La4O3S3 (P2/m) was studied in DFT-PBEsol, where its calculated direct gap E$_g$,dir equals 1.215 eV.

Within DFT-HSE06, alpha-HScO$_2$ is found to have a calculated energy gap of 6.50 eV.

Within DFT-r2SCAN, HfTaC$_2$ (Cm) (-3% biaxial strain in (001), no Poisson relaxation) (remark: doubtful) is found to have an elastic strain energy of 54.15 meV atom⁻¹.

BiScO$_3$ (Pm$\bar{3}$m) was studied in DFT-r2SCAN, where its volume equals 13.3 A^3/atom. Experimentally, BiScO3 (C2) has a volume of 13.73 Å³/atom (diffraction).

ZrOTe (P$\bar{4}$m2) was studied in PET-MAD-S 1.6 (machine-learned potential), where its volume equals 24.5 A^3/atom.

Co$_2$NiAgAl$_4$ (Pmmm) (uniaxially strained by -0.5% along [100]) was studied in DFT-PBE, where its magnetic moment per atom equals 0.14 μB per atom.

Ge$_2$SiN$_4$ (I$\bar{4}$2d) (under biaxial strain of -0.75% in the (100) plane) was studied in DFT-PBEsol, where its volume equals 10.6 A^3/atom.

Within r2SCAN+rVV10, rock-salt ScN (Fm$\bar{3}$m) is found to have a volume of 11.3 A^3/atom. When it is measured, the volume is 10.94 Å³/atom (diffraction).

Al$_3$B$_3$N$_5$As (Amm2) was studied in PET-OMAD-S (machine-learned potential) (remark: without LO-TO splitting), where its maximum zone-center phonon frequency (no LO-TO splitting) equals 1345 cm⁻¹.

Within HSEsol, Zn$_2$NiO$_3$ (P$\bar{3}$m1) is found to have a calculated energy gap of 2.70 eV.

Ag$_2$In (P6$_3$/mmc) (pressurized to 2.5 GPa) was studied in PET-OMat-S (machine-learned potential), where its volume equals 19.2 A^3/atom.

Within HSE06@PBE, MoSSe (P3m1) is found to have a calculated energy gap of 0.76 eV. In experiments on MoSSe (P3m1), the optical gap is 1.68 eV (film, 1 layer, photoluminescence).

Within DFT-PBE, YLuTa$_2$O$_8$ (C2) is found to have a calculated energy gap of 4.05 eV.

Within DFT-PBEsol, Ba2BiTaO6 (R-3) (+1% biaxial strain in the (0001) plane) is found to have a volume of 15.8 A^3/atom.

In$_3$Al$_3$P$_2$Sb$_4$ (P3m1) was studied in DFT-r2SCAN, where its unit-cell parameter a equals 4.353 Å, its lattice parameter c equals 21.26 Å, its volumetric mass density equals 4.638 g cm⁻³, its mean nearest-neighbour (NN) spacing equals 2.574 Å, its smallest first-neighbour distance of antimony equals 2.667 Å and its longest Sb bond length in the first coordination shell equals 2.836 Å.

TlBi (R$\bar{3}$m) was studied in PET-MAD-S 1.6 (machine-learned potential), where its volume equals 31.6 A^3/atom.